tetragonal TaAlPb2O6 (P4/mmm) / revPBE / calculated energy gap: 1.6 eV
cubic CuKH3 (Pm-3m) / DFT (LDA) / calculated energy gap: 0.0 eV
monoclinic GeSi2N4 (Cc), -2% biaxial strain in the (001) plane / HSE06@PBE / calculated energy gap: 4.9 eV
HgZnPI (Pmm2) / HSE06@PBE / calculated energy gap: 2.1 eV
tetragonal aurous bromide (P4_2/ncm) / GW (G₀W₀@PBE) / calculated energy gap: 2.5 eV
Al2B2N3Sb (P3m1) / PBE+D3 / calculated energy gap: 0.0 eV
In2Al2GaSb5 (C2) / HSE06@PBE / calculated energy gap: 1.2 eV
monoclinic TiSiN2O (Cc), at 8 GPa / PBE0 / calculated energy gap: 4.9 eV
rhombohedral MoSTe (R3m), at 2 GPa / HSE06@PBE / calculated energy gap: 0.6 eV
monoclinic Au2PdPt (P2/m) / DFT (PBE) / calculated energy gap: 0.0 eV
trigonal ordered AlP0.5Sb0.5 (P3m1), -1.5% uniaxial strain along [11-20], other dimensions held / HSE06@PBE / calculated energy gap: 0.9 eV
trigonal RuMo (P-3m1) / DFT (PBEsol) / calculated energy gap: 0.0 eV [measured: Mo0.5Ru0.5 (alloy): band gap 0 eV (a metal, no gap)]
orthorhombic AlAg (Cmmm), at 10 GPa / DFT (PBE) / calculated energy gap: 0.0 eV
rhombohedral ordered ZnS0.5Se0.5 (R3m), +1.5% uniaxial strain along [1-100] / GLLB-SC / calculated energy gap: 2.4 eV
monoclinic ordered Zr0.5Ti0.5SnS4 (C2/m), -1.2% biaxial strain in the (001) plane / GW (G₀W₀@PBE) / calculated energy gap: 0.8 eV
tetragonal ZrAl2PbSe6 (I-42m) / DFT (LDA) / calculated energy gap: 0.0 eV
hexagonal trilithium bismuthide (P6_3/mmc) / GW (G₀W₀@PBE) / calculated energy gap: 0.9 eV [measured: Li3Bi (Fm-3m): band gap 0.7 eV (thermal gap)]
orthorhombic ordered AlP0.25As0.75 (Pmm2), +3% biaxial strain in the (001) plane / LDA (VWN) / calculated energy gap: 1.1 eV
tetragonal KO4Cl (I4_1/a) / HSE06@PBE / calculated energy gap: 7.6 eV [measured: KO4Cl (Pnma): band gap 6.0 eV (approximate value)]
tetragonal Cu2Li4GeSb (P-4m2) / PBE+D3(BJ) / calculated energy gap: 0.0 eV
gold, -1.5% biaxial strain in the (001) plane / DFT (PBEsol) / calculated energy gap: 0.0 eV [measured: unstrained Au (Fm-3m): band gap 0 eV (a metal, no gap)]
tetragonal Sn2In2Cu (I4/mmm) / rSCAN / calculated energy gap: 0.0 eV
cubic perovskite RbPbCl3 (Pm-3m), at 1 GPa / GLLB-SC / calculated energy gap: 3.2 eV
hexagonal InCdEu6 (P-6m2) / DFT (PBEsol) / calculated energy gap: 0.0 eV
orthorhombic strontium titanium trioxide (Amm2) / DFT (PBE) / calculated energy gap: 2.1 eV [measured: SrTiO3 (perovskite, Pm-3m): band gap 3.3 eV]
trigonal Cd3SSeTe (P3m1) / hybrid DFT (HSE06) / calculated energy gap: 0.6 eV
orthorhombic AgLi2Sb (Cmcm), +0.8% biaxial strain in the (001) plane / DFT (LDA) / calculated energy gap: 0.2 eV
orthorhombic ordered Ge0.5Si0.5ZrO4 (Cmm2), Cmm2 order with 60% unlike pairs / DFT (r2SCAN) / calculated energy gap: 3.2 eV
CdZnF4, sheet, +3.6% uniaxial strain along a shortest lattice vector / HSE06@PBE / calculated energy gap: 6.2 eV
wurtzite magnesium telluride (P6_3mc), at 3 GPa / r²SCAN0 / calculated energy gap: 4.6 eV [measured: MgTe (β, wurtzite, P63mc) at ambient pressure: band gap 3.49 eV (direct)]
orthorhombic ordered Ni2Ge0.75Si0.25 (Pmm2), +0.75% uniaxial strain along [010] / DFT (PBEsol) / calculated energy gap: 0.0 eV
Sr2PbSnO6 (P4/mmm) / DFT (r2SCAN) (remark: doubtful: so small a gap may close between the k-points) / calculated energy gap: 0.0 eV